First-principles data

A sheet of Hf4VS8Se2 (space group Cm) (2 layers) was studied in HSE06+D3(BJ), where its largest on-site spin moment equals 1.123 μB.
the (1 1 0) FeIn4Ir5 surface (space group No. 123) (8.5 Å slab) was studied in DFT-r2SCAN, where its electronic DOS in a window of about ±0.2 eV centered on the Fermi energy equals 0.543 states/eV per atom, its spin polarization near the Fermi level equals -9.27 % and its largest on-site spin moment equals 3.427 μB.
Within DFT-r2SCAN, the (0 1 0) Al5SrZn2 surface (space group No. 71) (14.6 Å slab) is found to have a specific surface energy of 0.91 J/m2.
AlPd3Sc2 (space group No. 164) was studied in DFT-HSE06, where its theoretical E_g equals 0.00 eV.
A Fe substitutional on Al (Fe(Al)) (site 2 of 5) in TiAl3 (titanium trialuminide) (space group No. 139) (dopant: Fe, 8.33%) was studied in DFT-PBEsol, where its electronic DOS in a window of about ±0.4 eV centered on the Fermi energy equals 0.527 states/eV per atom, its spin polarization near the Fermi level equals -9.34 %, its total magnetization of the cell equals 1.665 μB and its largest on-site spin moment equals 1.897 μB.
Within DFT-PBEsol, the (11-20) HfLaO6Sb surface (space group No. 149) (8.1 Å slab) is found to have a theoretical E_g of 2.49 eV.
the (1 0 0) F2RuY2 surface (space group No. 139) (5.2 Å slab) was studied in DFT-PBEsol, where its work function equals 3.14 eV.
Within mBEEF, a neutral H interstitial in Pt5Al (space group P-62m) (36-atom cell, Al-rich) (remark: doubtful: it includes the strain energy of another functional's geometry) is found to have an E_f of 0.66 eV.
Within r2SCAN+D3(BJ), a Ge substitutional on Ga (Ge(Ga)) (site 2 of 4) in ordered In0.5Ga0.5Se0.125Te0.875 (space group No. 6) (sublattice concentration 1/8) is found to have an a of 7.213 Å, a b lattice parameter of 4.163 Å, a lattice parameter c of 17.37 Å, an average of the 4 shortest interatomic distances from the doping site of 2.748 Å and a volumetric strain based on volume per atom of 0.491 %.
Within DFT-r2SCAN, the (11-20) Nb3PdS6 surface (space group No. 148) (11.6 Å slab) is found to have a mean distance to the closest neighbouring atom of 2.382 Å, a film thickness (nucleus to nucleus) of 11.46 Å and a shortest interatomic contact of 2.289 Å.
Within DFT-HSE06, a neutral Zn vacancy in Mg3La4Zn (space group P4/mmm) (32-atom cell, from the pure elements) (remark: doubtful: it includes the strain energy of another functional's geometry) is found to have an E_f of 1.40 eV.
Within rVV10, AgBr4Cs2Li (space group No. 99) is found to have a conduction-band effective mass of 0.31 m0.
Within DFT-r2SCAN, As substituting for Se (site 1 of 3) in Hg2Zn6S5Se3 (space group R3m) (1 in 9) is found to have an energy of substitution of 2.06 eV.
A neutral Sn vacancy in Pd3Sn2S2 (space group I213) (28-atom cell) was studied in DFT-r2SCAN (remark: doubtful: the cells may differ in a second way, such as a distortion that only some of them made, so their differences needn't come from the stated change), where its mean radial displacement of the defect's first coordination shell (positive outward) equals 0.099 Å and its largest displacement magnitude among host-lattice atoms equals 0.317 Å.
Within DFT-PBEsol, a Mg substitutional on Ca (Mg(Ca)) (6-fold site) in Ca4IrO6 (space group No. 167) (sublattice concentration 1/16) is found to have an energy of substitution of 0.75 eV.
Within PET-MAD-S 1.6 (machine-learned potential), PdSe (palladium monoselenide) (space group No. 160) is found to have an atomic volume of 19.5 Å3/atom. Experimentally, PdSe (P42/mbc) has a volume of 19.50 Å³/atom (153 K, diffraction).